According to G₀W₀@HSE06, zinc-blende gallium(III) nitride [F-43m] has a least direct gap by G0W0 from HSE06 of 3.65 eV and an excess of the least direct gap over the band gap by G0W0 from HSE06 of 0.00 eV. In the lab, it shows a band gap of 3.23 eV (zincblende, 298 K).

At the G₀W₀@HSE06 level, CsCu2I3 [Cmcm] shows a least direct gap by G0W0 from HSE06 of 3.57 eV and an excess of the least direct gap over the band gap by G0W0 from HSE06 of 0.00 eV.

According to G₀W₀@HSE06, ordered CdSe0.75S0.25 [Pmn21] has a least direct gap by G0W0 from HSE06 of 2.21 eV and an excess of the least direct gap over the band gap by G0W0 from HSE06 of 0.00 eV.

At the G₀W₀@HSE06 level, laurite (ruthenium disulphide) shows a least direct gap by G0W0 from HSE06 of 1.72 eV and an excess of the least direct gap over the band gap by G0W0 from HSE06 of 0.32 eV. In the lab, it shows a smallest direct gap of 1.85 eV.

At the G₀W₀@HSE06 level, LiAlTe2 [I-42d] shows a least direct gap by G0W0 from HSE06 of 3.89 eV and an excess of the least direct gap over the band gap by G0W0 from HSE06 of 0.00 eV.

At the G₀W₀@HSE06 level, BiInS3 [P21/m] shows a least direct gap by G0W0 from HSE06 of 2.37 eV and an excess of the least direct gap over the band gap by G0W0 from HSE06 of 0.20 eV. Experimentally, BiInS3 (Pnma) has a band gap of 1.3 eV (film, 500 nm, optical absorption).

According to G₀W₀@HSE06, Sr4CoNbO8 [Cmmm] has a least direct gap by G0W0 from HSE06 of 4.12 eV and an excess of the least direct gap over the band gap by G0W0 from HSE06 of 0.03 eV.

At the G₀W₀@HSE06 level, ordered Ga0.5Al0.5Sb [R3m] shows a least direct gap by G0W0 from HSE06 of 1.25 eV and an excess of the least direct gap over the band gap by G0W0 from HSE06 of 0.00 eV.

At the G₀W₀@HSE06 level, Cd5OS4 [I-4m2] shows a least direct gap by G0W0 from HSE06 of 2.30 eV and an excess of the least direct gap over the band gap by G0W0 from HSE06 of 0.00 eV.

According to G₀W₀@HSE06, Rb2Pb2O3 [I213] has a least direct gap by G0W0 from HSE06 of 3.43 eV and an excess of the least direct gap over the band gap by G0W0 from HSE06 of 0.03 eV.

At the G₀W₀@HSE06 level, AlSiCN [Pmn21] shows a least direct gap by G0W0 from HSE06 of 5.58 eV and an excess of the least direct gap over the band gap by G0W0 from HSE06 of 0.80 eV.

At the G₀W₀@HSE06 level, AgCd2AlTe4 [I-42m] shows a least direct gap by G0W0 from HSE06 of 2.18 eV and an excess of the least direct gap over the band gap by G0W0 from HSE06 of 0.00 eV.

According to G₀W₀@HSE06, LaIn2Br5 [Pnma] has a least direct gap by G0W0 from HSE06 of 4.17 eV and an excess of the least direct gap over the band gap by G0W0 from HSE06 of 0.00 eV.

According to G₀W₀@HSE06, barium platinate (BaPtO3) [P63mc] has a least direct gap by G0W0 from HSE06 of 4.56 eV and an excess of the least direct gap over the band gap by G0W0 from HSE06 of 0.00 eV.

According to G₀W₀@HSE06, Ca4Sb2Te [I-42d] has a least direct gap by G0W0 from HSE06 of 2.62 eV and an excess of the least direct gap over the band gap by G0W0 from HSE06 of 0.29 eV.

At the G₀W₀@HSE06 level, ordered Ga0.25Al0.75N [Pm] shows a least direct gap by G0W0 from HSE06 of 5.83 eV and an excess of the least direct gap over the band gap by G0W0 from HSE06 of 0.00 eV. Experiment gives Ga0.25Al0.75N (alloy, P63mc) a band gap of 5.2 eV (film, doped, 295 K, photoluminescence).